Computed values

Task: estimate the EAM (force field) result for Fe$_7$Ni (Im-3m) ((111) plane strained biaxially by +0.8%).
Answer: energy relative to the unstrained cell 1.933 meV/atom and mean in-plane stress, positive in tension 3.328 GPa

Q: What does GGA-PBEsol give for a 2D sheet of VS$_2$ (vanadium disulfide) (remark: doubtful)?
A: The net moment is 0.04 μB per atom.

Q: What does r²SCAN give for Ba$_4$Bi$_3$ (I-43d) ((111) plane strained biaxially by -0.75%)?
A: The volume is 43.0 Å³ per atom.
As measured, unstrained Ba4Bi3 (I-43d) has a volume of 41.94 Å³/atom (diffraction).

Task: estimate the PBE+D3(BJ) result for AuScH2F2 (No. 160) (at 4.5 GPa).
Answer: change in volume -9.836 %

Task: estimate the EAM (force field) result for Ta$_2$MoCo$_9$ (R3m) ((0001) plane strained biaxially by +0.8%).
Answer: volume 12.3 Å³ per atom

Q: What does GGA-PBE give for SnZrSi$_2$O$_8$ (P3m1)?
A: The hole mass (harmonic mean over directions) is 2.170 m_e.

Q: What does AM05+U give for MgZn$_5$O$_6$ (R3)?
A: The hole mass (harmonic mean over directions) is 0.671 m_e.

Q: What does PBE+D3(BJ) give for W$_2$SnS$_6$ (P3m1)?
A: The volume is 18.8 Å³ per atom.